How well do first-principles methods describe HfCo3B2 (R-3m)?

Lattice constant a. Calculations give 8.35 Å with DFT (PBE). In the lab it is 8.382 Å (polycrystal, powder XRD).

Lattice constant c. Calculations give 9.04 Å with DFT (PBE). In the lab it is 9.114 Å (polycrystal, powder XRD).